First-principles data

## AcBLi2S4 (space group I-42m)
AK13 results
hole conductivity effective mass (directional harmonic mean): 1.013 m_e

## B2 AlNi, [110] axis strained uniaxially by -2%
EAM (force field) results
strain-induced change in total energy: 2.251 meV/atom
σ_uniaxial (tensile > 0): -3.127 GPa

## CdGdNiGe2 (space group F222)
r²SCAN results
density of electronic states g(E) within roughly 0.4 eV on either side of the Fermi level: 0.290 states/eV per atom
DOS spin polarization near EF: -0.66 %
highest Γ-point phonon frequency of the simulation cell: 270.1 1/cm
maximum atom-resolved spin moment: 7.146 Bohr magnetons

## C2CuN3 (space group Cmcm), +2% biaxial strain parallel to (001)
rVV10 results
lowest zone-centre optic mode frequency (negative when imaginary): 15.70 1/cm

## In2ScZn (space group P4/mmm)
WC results
calculated bandgap energy: 0.00 eV

## Mg2Si (space group P4/nmm)
DFT-LDA results
remark: doubtful: it includes the strain energy of another functional's geometry
formation energy from the elements: -0.08 eV atom⁻¹
expt.: Mg2Si (cubic, Fm-3m): formation enthalpy = -63.59 kJ/mol

## IO6PbSc (space group P312)
mBJ results
effective mass of electrons: 0.96 m_e

## CsKH2Br4 (space group I422)
r2SCAN+SOC results
hole conductivity effective mass (directional harmonic mean): 1.070 m_e

## HfN3TiV (space group P3m1), -1.6% biaxial strain parallel to (0001)
r²SCAN results
calculated bandgap energy: 0.00 eV

## CO8Si3 (space group P1)
N12 results
calculated bandgap energy: 6.50 eV

## CdMgSTe (space group Pmm2)
HSE results
formation energy from the elements: -0.95 eV atom⁻¹

## AuSn2Sb (space group R3m)
HSE results
formation energy from the elements: 0.03 eV atom⁻¹

## AsCTiW (space group P-6m2)
PET-OMat-S (machine-learned potential) results
remark: without LO-TO splitting
top zone-centre optical mode: 631 1/cm

## hafnon (HfO4Si), +1.5% shear, axes [110] and [001]
PET-MAD-S 1.6 (machine-learned potential) results
Tr(κL)/3 at 300 K: 20.26 W m-1 K-1
lattice contribution to the thermal conductivity normal to the c axis at 300 K: 18.55 W m-1 K-1
c-axis lattice thermal conductivity at 300 K: 23.68 W m-1 K-1
κl,avg (300 K, no isotope scattering): 20.41 W m-1 K-1
expt.: unstrained HfO4Si (I41/amd): thermal conductivity = 11 W/(m K) (polycrystal, 295 K), thermal conductivity = 13.3 W/(m K) (polycrystal, 97.6% dense, 303 K, laser flash and hot disk)

## AlCoMn2 (space group F-43m)
mBJ results
net spin moment: 1.97 μ_B/atom
expt.: saturation moment per atom = 0.5 μB (inverse Heusler)

## Mg2Zr3 (space group R-3m)
DFT-LDA results
remark: doubtful: it includes the strain energy of another functional's geometry
formation energy from the elements: 0.16 eV atom⁻¹